DFT results

Compound & Symmetry & Case & Theory & Remark & Highest Γ-point phonon frequency [cm⁻¹] & experiment \\
\hline
orthorhombic ordered Mg0.5Zn0.5Te & Pmc2_1, #26 & +2.4% (100) biaxial strain & DFT-r2SCAN & without LO-TO splitting & 250 & - \\
cubic Ta5Mo3 intermetallic & Im-3m, #229 & - & EAM (force field) & without LO-TO splitting & 230 & - \\
cubic HfNiCuIn intermetallic & F-43m, #216 & -3% biaxial strain in (001), no Poisson relaxation & DFT-r2SCAN & without LO-TO splitting & 209 & - \\
cubic TiNiCuAl intermetallic & F-43m, #216 & 4 GPa & DFT-HSE06 & without LO-TO splitting & 323 & - \\
rhombohedral ordered Sn0.4Ge0.6S0.4Se0.6 & R3m, #160 & 2 GPa & DFT-r2SCAN & without LO-TO splitting & 257 & - \\
rhombohedral Ca2AsPS6 & R3, #146 & - & r2SCAN+D3(BJ) & without LO-TO splitting & 572 & - \\
tetragonal Ba2OTe & P4/nmm, #129 & shear strain of +4.5% between the [001] and [100] directions & DFT-PBEsol & without LO-TO splitting & 378 & - \\
Ta2NbRu6Pt3 & C2/m & at 4 GPa & DFT-PBEsol & without LO-TO splitting & 244 & - \\
monoclinic ordered GaP0.8Sb0.2 & Cm, #8 & - & DFT-PBEsol & without LO-TO splitting & 372 & - \\
monoclinic Se2S & C2, #5 & +0.5% (010) biaxial strain & HSE06+D3 & without LO-TO splitting & 371 & - \\
CaCoF6 & R-3m & - & PET-OMat-S (machine-learned potential) & without LO-TO splitting & 596 & - \\
triclinic CH2N4 & P1, #1 & 6 GPa & rVV10 & without LO-TO splitting & 3294 & - \\
chalcopyrite SnCdAs2 & - & +1.6% (110) biaxial strain & DFT-PBEsol & without LO-TO splitting & 216 & - \\
CsClI6 & R-3m & - & DFT-r2SCAN & without LO-TO splitting & 191 & - \\
wurtzite CdTe & - & +1% [0001] uniaxial strain, lateral dimensions fixed & bond-order (force field) & without LO-TO splitting & 183 & unstrained CdTe (F-43m): highest zone-centre phonon = 141 cm⁻¹ (Raman scattering) \\
tetragonal titanium copper germanide (Ti2CuGe) & P4/mmm, #123 & -0.5% (001) biaxial strain & optPBE-vdW & without LO-TO splitting & 307 & - \\
VRuCo2 & P4/mmm & - & BEEF-vdW & without LO-TO splitting & 238 & - \\
trigonal titanium vanadium ruthenium carbide (TiVRuC) & P-3m1, #164 & - & DFT-PBEsol & without LO-TO splitting & 678 & - \\
orthorhombic Sn2Si2CGe3 & Amm2, #38 & [001] axis strained uniaxially by -4.5% & DFT (LDA) & without LO-TO splitting & 538 & - \\
tetragonal lanthanum zirconium oxide (La6Zr3O2) & I4/mmm, #139 & - & MACE-MPA-0 (machine-learned potential) & without LO-TO splitting & 303 & - \\
CoRuAg & I4mm & - & PET-OMat-S (machine-learned potential) & without LO-TO splitting & 245 & - \\
monoclinic molybdenum phosphide (MoP2) & C2/m, #12 & in the NbP2 lattice & DFT-r2SCAN & without LO-TO splitting & 367 & - \\
rhombohedral ordered CSi1.5Ge2.5 & R3m, #160 & - & DFT-r2SCAN & without LO-TO splitting & 655 & - \\
PtS & P42/mmc & -1.6% biaxial strain in the (110) plane & DFT-r2SCAN & without LO-TO splitting & 486 & - \\
HgZnSn2Sb4 & I-4 & +1.5% shear strain between [110] and [001] & DFT-PBEsol & without LO-TO splitting & 188 & - \\
SrHf2Pt2 & I4/mmm & - & PET-OMat-S (machine-learned potential) & without LO-TO splitting & 168 & - \\
Al3N2P & I-4m2 & - & DFT-PBEsol & without LO-TO splitting & 645 & - \\
RbNa2BiBr6 & R3 & - & DFT-PBEsol & without LO-TO splitting & 165 & - \\
rhombohedral Ga4In3P6As & R3m, #160 & +1.5% (0001) biaxial strain & DFT-PBEsol & without LO-TO splitting & 368 & - \\
tetragonal ZrNbRe2 intermetallic & P4/mmm, #123 & - & DFT-HSE06 & without LO-TO splitting & 293 & - \\
NaCl-type TlBr & - & - & PET-MAD-S 1.6 (machine-learned potential) & without LO-TO splitting & 59 & TlBr (Pm-3m): zone-centre TO phonon = 43 cm⁻¹ (table mostly at 300 K) \\
tetragonal B4NPAs2 & P-4m2, #115 & - & DFT-PBEsol & without LO-TO splitting & 830 & - \\